Computed values

Within PET-OMat-S (machine-learned potential), InGaP$_2$ [#156] (-0.8% biaxial strain in the (0001) plane) is found to have a volume of 23.3 Å³ per atom. As measured, HfN (Fm-3m) at ambient pressure has a volume of 11.53 Å³/atom (diffraction). HfN [P63/mmc] (at 5 GPa, started as P63/mmc) was studied in PET-MAD-S 1.6 (machine-learned potential), where its volume equals 11.3 Å³ per atom. Within DFT-PBE, NaSr$_2$O$_6$Br [#225] (on the lattice of NaSr2O6I) (remark: doubtful) is found to have a hole mass (harmonic mean over directions) of 1.563 m_e. Ti$_2$V$_2$Si$_3$Pd [#47] was studied in DFT-r2SCAN, where its volume equals 13.7 Å³ per atom. A sheet of Nb2SeTe3 (+1.6% uniaxial strain along a shortest lattice vector) was studied in DFT-PBEsol, where its work function equals 5.15 eV. YCd$_2$Ge$_2$ [#164] (on the lattice of YAl2Ge2) was studied in DFT-PBE, where its theoretical band gap equals 0.00 eV. In$_2$GaAl$_2$Sb$_5$ [#44] (+3% shear strain between [010] and [100]) was studied in TPSS, where its theoretical smallest direct gap equals 0.213 eV. Within DFT-PBE, Hf$_2$As$_2$S [#164] is found to have a density of 7.393 g/cm³, a mean distance to the nearest neighbour of 2.630 Å, a lattice constant a of 3.750 Å, a lattice constant c of 9.940 Å and a mean distance from the As site to its 4 nearest neighbours of 2.884 Å. As measured, LiGaTe2 (I-42d) has a band gap of 2.41 eV. chalcopyrite LiGaTe2 [I-42d] was studied in mBJ, where its theoretical smallest direct gap equals 2.477 eV. Within DFT (LDA), GaAlN$_2$ [#160] is found to have a mean electron mass of 0.24 electron masses. Within DFT (LDA), Ag3AsS3 [C2/c] (-3% uniaxial strain along [001], other dimensions held) is found to have a hole mass (harmonic mean over directions) of 0.799 m_e. HfZr$_3$O$_8$ [#115] was studied in AM05, where its volume equals 11.1 Å³ per atom. Within MACE-MPA-0 (machine-learned potential), VMnFe$_4$ [#187] is found to have a volume of 12.0 Å³ per atom. Within DFT-PBE, ScGa$_2$AlO$_6$ [#8] is found to have a mean distance from the Sc site to its 6 nearest neighbours of 2.119 Å. Within DFT-PBE, Al2PN [P-4m2] is found to have an energy of formation of -0.71 eV per atom. When unstrained LuAu (Pm-3m) is measured, the volume is 21.35 Å³/atom (diffraction). Within DFT-r2SCAN, B2 LuAu [#221] (-2% biaxial strain in the (111) plane) is found to have a volume of 21.2 Å³ per atom.